DFT (PBEsol) gives lanthanum tantalate (LaTaO4) in Cmc2_1, orthorhombic (uniaxial [010] strain of +1%) a min. optical phonon freq. at Γ (imag. as negative) of 55.90 cm⁻¹, an average high-frequency dielectric constant of 5.140 and a directionally averaged long-wavelength refractive index of 2.267. Experiment gives unstrained LaTaO4 (monoclinic P21/c) an electronic permittivity of 4.63 (ceramic, 300 K, infrared reflectivity fit).